Simulation summary

| Crystal | Space group | experimental value | Functional | Remark | Formation energy per atom [eV atom⁻¹] |
|---|---|---|---|---|---|
| SrCoNO2 | P4/mmm | - | GGA-PBEsol | - | -1.12 |
| VPtS4 | C2/m | - | PBE+D3(BJ) | - | -0.61 |
| Mg2Ni | Fm-3m | Mg2Ni (P6222): formation enthalpy -39.7 kJ/mol (by calorimetry) | GGA-PBE | - | 0.04 |
| NbReS2Te2 | P-6m2 | - | PBE+D3(BJ) | - | -0.56 |
| MoPdSi | F-43m | - | GGA-PBE | - | 0.28 |
| Sr3Ta2SnO9 | P4/mmm | - | MACE-MPA-0 (machine-learned potential) | - | -2.79 |
| platinum disulphide | P-3m1 | formation enthalpy -108.8 kJ/mol | DFT-LDA | doubtful: it includes the strain energy of another functional's geometry | -0.55 |
| willemite-II trisilicon tetranitride | - | Si3N4 (β, P63): formation enthalpy -852 kJ/mol | AM05 | doubtful: it includes the strain energy of another functional's geometry | -1.06 |
| Sn6GeSi9 | R3m | - | GGA-PBE | - | 0.15 |
| Sn2CO6 | C222 | - | SevenNet-l3i5 (machine-learned potential) | - | -1.08 |
| beta-anhydrous magnesium chloride | - | MgCl2 (R-3m): formation enthalpy -641.83 kJ/mol (298 K) | SevenNet-0+D3(BJ) (machine-learned potential) | - | -2.05 |
| rock-salt lithium bromide | Fm-3m | formation enthalpy -350.2 kJ/mol, or -1.815 eV/atom (298 K) | PBE+D3(BJ) | - | -1.83 |
| Ag2SnCl6 | Fm-3m | - | SevenNet-0 (machine-learned potential) | - | -0.62 |
| rhombohedral LaAlO3 | R-3c | formation enthalpy -3588 kJ/mol for La2Al2O6 (298 K) | DFT-LDA | doubtful: it includes the strain energy of another functional's geometry | -3.71 |
| Hf2Nb3N5 | R-3m | - | PET-MAD-S 1.6 (machine-learned potential) | - | -1.48 |
| cubic perovskite BaNbO3 | Pm-3m | - | GGA-PBEsol | - | -2.89 |
| TiTaW2Mo4 | R-3m | - | SCAN | doubtful: it includes the strain energy of another functional's geometry | -0.15 |
| BiVSe4 | Cm | - | PET-OMat-S (machine-learned potential) | - | -0.29 |
| CrFeSb2 | P-3m1 | - | GGA-PBEsol | - | 0.05 |
| NiAl4O7 | Cmcm | - | PBE+U | - | -3.01 |
| GeSc2Se2Te2 | Imm2 | - | SevenNet-l3i5 (machine-learned potential) | - | -0.99 |
| CoAgCu | P3m1 | - | MACE-MPA-0 (machine-learned potential) | not the ground state | 0.30 |
| GaSb | P4/mmm | GaSb (zincblende, F-43m): formation enthalpy -0.228 eV/atom (298 K) | PET-OMat-S (machine-learned potential) | - | 0.12 |
| LiH2AlCO5 | Imma | - | MACE-MPA-0 (machine-learned potential) | - | -2.01 |